| crystal | space group | system | measured | method | remark | result |
|---|---|---|---|---|---|---|
| MoSe8TaW2 | Pmm2, No. 25 | - | - | optB88-vdW | - | atomic volume 21.8 Å^3/atom |
| L12 Co3Pt | - | at 20 gigapascals | - | PBEsol | - | net magnetization 1.30 μB/atom |
| anatase (titanium dioxide) | - | - | density 3.8 g/cm³ (anatase), a = 3.785, c = 9.52 Å (298 K, diffraction) | r2SCAN | - | calculated density 3.858 g/cm³; average nearest-neighbor distance 1.937 Å; unit cell dimension a 3.786 Å; c 9.591 Å; mean distance d_avg of the 6 nearest atoms from the Ti site 1.954 Å |
| rock-salt indium nitride | Fm-3m, No. 225 | - | - | r2SCAN | - | G_VRH 109.3 GPa; Hill Young's modulus E_H 274.2 GPa; C11 293.2 GPa; C12 132.1 GPa; C44 134.1 GPa |
| ordered Mg0.25Cd0.25Zn0.5O | Pmm2, No. 25 | under biaxial strain of -3% in the (100) plane, other dimensions fixed | - | LDA | - | m_e* 0.18 mₑ |
| CuInO8W2 | P2, No. 3 | uniaxial [001] strain of +1% | - | PBE | - | computed E_gap 0.55 eV |
| C7GePb8 | P3m1, No. 156 | - | - | rev-vdW-DF2 | - | calculated density 9.230 g/cm³; average nearest-neighbor distance 2.337 Å; unit cell dimension a 3.813 Å; c 25.93 Å; average Pb-site bond length (first coordination sphere) 2.324 Å |
| CuInSTe | I212121 | +1.2% shear strain between [100] and [010] | - | PET-OMat-S (machine-learned potential) | - | E(ε) − E(0) 0.366 meV/atom; shearing stress (τ) 0.371 GPa |
| Bi-IV | Cmce | +1.6% biaxial strain in the (001) plane | Bi (Cmce): a = 4.53, c = 4.87 Å (film, 1 layer, 295 K, STM, on the paper's own axes); unstrained Bi (A7, R-3m): density 9.8 g/cm³ (293 K) | PBEsol | - | unit cell dimension a 11.52 Å; b lattice parameter 6.770 Å; c 6.462 Å; calculated density 11.01 g/cm³; average nearest-neighbor distance 3.300 Å; smallest first-neighbour distance of bismuth 3.268 Å |
| Fe6GaAs | P-6m2 | spins ferromagnetic | - | PBEsol | - | net magnetization 1.65 μB/atom |
| B2HgO6Sr2 | R-3m, No. 166 | biaxial ε_∥ = -3%, (0001) plane | - | PBEsol | - | computed E_gap 1.48 eV |
| C6Si3Ta2W | P3m1, No. 156 | - | - | PET-OMAD-S (machine-learned potential) | without LO-TO splitting | highest phonon wavenumber at q = 0 (without LO–TO splitting) 811 cm⁻¹ |